{"formula": "NiPt2Cu5", "sg": "Pmmm", "xc": "r2SCAN meta-GGA", "electronic density of states near the Fermi level (within about 0.2 eV) [states/eV per atom]": 0.642}
{"formula": "Bi4As3Se", "sg": "Pm", "xc": "r2SCAN meta-GGA", "formation energy [eV atom⁻¹]": -0.05}
{"formula": "Ti6C3N2", "sg": "C2/m", "xc": "SevenNet-l3i5 (machine-learned potential)", "lowest zone-center optical phonon frequency (negative if imaginary) [cm-1]": 212.0}
{"formula": "AlH3", "sg": "R-3c", "case": "at 15 GPa", "xc": "r2SCAN meta-GGA", "harmonic average of the effective mass of holes over crystal directions [m_e]": 0.832}
{"formula": "SrCa2Pd9", "sg": "R-3m, #166", "xc": "r2SCAN meta-GGA", "remark": "doubtful: the average over energy may be far from the value at the Fermi level itself, and can even change the other way", "electronic density of states near the Fermi level (within about 0.4 eV) [states/eV per atom]": 0.595}
{"formula": "La2Lu2In2O", "sg": "I4/mmm, #139", "xc": "DFT (PBEsol)", "formation energy [eV atom⁻¹]": -1.20}
{"formula": "SnC2O4", "sg": "C2/c, #15", "case": "biaxial ε∥ = -1%, (001) plane", "xc": "r2SCAN+rVV10", "strain energy [meV atom⁻¹]": 0.720, "average of the two in-plane principal stresses (tension taken as positive) [GPa]": -0.534}
{"formula": "Ni2Al3", "sg": "I4/mmm, #139", "case": "uniaxial strain ε = -1.2% along [100]", "xc": "DFT (PBEsol)", "electronic density of states near the Fermi level (within about 0.2 eV) [states/eV per atom]": 0.266, "strain energy [meV atom⁻¹]": 0.356, "uniaxial stress (+ tensile, − compressive) [GPa]": -0.725}
{"formula": "BaCaZnS3", "sg": "Cmcm, #63", "xc": "DFT (PBEsol)", "harmonic average of the effective mass of holes over crystal directions [m_e]": 0.573}
{"formula": "NiCuSn8", "sg": "C222, #21", "xc": "PET-OMat-S (machine-learned potential)", "mean atomic volume [Å3/atom]": 24.1}
{"formula": "PtB", "sg": "R-3m", "xc": "r2SCAN+rVV10", "mean atomic volume [Å3/atom]": 11.6, "lab value": "PtB (P63/mmc): volume = 9.91 Å³/atom (diffraction)"}
{"formula": "TaVIr10", "sg": "Imm2, #44", "case": "biaxial ε∥ = +2.4%, (001) plane", "xc": "r2SCAN meta-GGA", "longest center-to-vertex distance in the Ta coordination polyhedron [Å]": 2.866, "strain along the (001) plane normal [%]": -1.781}